DFT results

PET-OMAD-S (machine-learned potential) run on Au2In3Sb (R3m), -2.25% biaxial strain in the (0001) plane finished: volume = 23.6 Å³ per atom
SevenNet-0 (machine-learned potential) run on Hf₂NbO₈Ti (P-42m, No. 111), biaxially strained by +1.5% in the (001) plane finished: volume = 11.1 Å³ per atom
LDA run on Be₂S₃SeZn₂ (P3m1, No. 156) finished: volume = 16.9 Å³ per atom
RPBE run on GaMg₃P (Pm-3m, No. 221) finished: volume = 24.0 Å³ per atom
SevenNet-0 (machine-learned potential) run on Cd₂Hg₂S₃Se (P3m1, No. 156), biaxially strained by -0.5% in the (11-20) plane finished: volume = 27.4 Å³ per atom
PBEsol run on N₂SiZn (P3m1, No. 156), biaxially strained by +0.75% in the (0001) plane finished: volume = 10.6 Å³ per atom
r2SCAN run on zinc-blende SZn finished: volume = 19.5 Å³ per atom; vs expt.: volume 20.51 Å³/atom (diffraction)
PBEsol run on SrZrPd2Bi2 (R3m), -0.5% uniaxial strain along [1-100] finished: volume = 24.8 Å³ per atom
PBE+U run on MnO₅Sr₂V (Ima2, No. 46) finished: volume = 14.7 Å³ per atom
EAM (force field) run on Co₆MoTa (P4/mmm, No. 123) finished: volume = 12.3 Å³ per atom
CHGNet 0.3.0+D3(BJ) (machine-learned potential) run on rhombohedral BaO₃Ti (R3m, No. 160), biaxially strained by +0.8% in the (10-10) plane finished: volume = 13.3 Å³ per atom; vs expt.: unstrained BaO3Ti (R3m): volume 12.84 Å³/atom (diffraction)
PBE+D3(BJ) run on Cl₂V (C2/m, No. 12) finished: volume = 20.2 Å³ per atom